Calculated properties

compound & symmetry & system & functional & volume [Å³/atom] & measured \\
\hline
Ta8ZrS & P4/nmm & - & r2SCAN meta-GGA & 18.3 & - \\
Pd3Pt3Sn2 & P63/mmc & - & r2SCAN meta-GGA & 16.2 & - \\
TaS2 & P-62c & - & vdW-DF-cx & 19.8 & TaS2 (Fmm2): volume 35.06 Å³/atom (diffraction) \\
Mg2ScO5B & Pbam & - & r2SCAN meta-GGA & 10.1 & - \\
Pa2SrO6 & I4/mmm & - & r2SCAN meta-GGA & 13.7 & - \\
Sn3Zn2Sb2O13 & P-1 & - & r2SCAN meta-GGA & 11.7 & - \\
N2H10ThW6S16Cl12 & P-1 & - & HSE06+D3 & 19.3 & - \\
GaFe4Sb & P3m1 & - & r2SCAN meta-GGA & 13.6 & - \\
Be2Y3P4N11 & P4bm & - & PBE0 & 10.9 & - \\
Y3Rb2BO4N2 & R-3m & - & r2SCAN0 & 15.9 & - \\
Pd2La3KTe3 & P-3m1 & - & r2SCAN+rVV10 & 31.9 & - \\
ZrYKO4 & P-421m & - & GGA-PBEsol & 14.9 & - \\
HfTa2B2C2 & R-3m & - & r2SCAN meta-GGA & 10.6 & - \\
AlTaO4 (aluminum tantalate) & I41md & - & DFT-LDA & 10.1 & AlTaO4 (C2/m): volume 11.73 Å³/atom (diffraction) \\
Ti2Ra3O7 & I4/mmm & no spin & r2SCAN meta-GGA & 15.1 & - \\
Ta4AsSe & P4mm & - & r2SCAN+rVV10 & 18.2 & - \\
Bi2Pd2Ba & P21/m & - & r2SCAN+rVV10 & 26.0 & - \\
TaAlRbO3F3 & I212121 & - & r2SCAN meta-GGA & 14.5 & - \\
δ-gallium oxide & - & - & r2SCAN meta-GGA & 9.9 & Ga2O3 (C2/m): volume 10.44 Å³/atom (273 K, diffraction) \\
Y3Sc2Ga3O12 & Ia-3d & - & r2SCAN meta-GGA & 12.2 & - \\
Zn4Sb2O9 & P-3c1 & - & r2SCAN meta-GGA & 10.9 & - \\
Na4AgCl6 & Cc & - & r2SCAN+rVV10 & 23.0 & - \\
V7FeAg7BaF48 & C2/m & - & r2SCAN meta-GGA & 14.7 & - \\
SnAg2Cl6 & R-3 & - & r2SCAN+rVV10 & 23.9 & - \\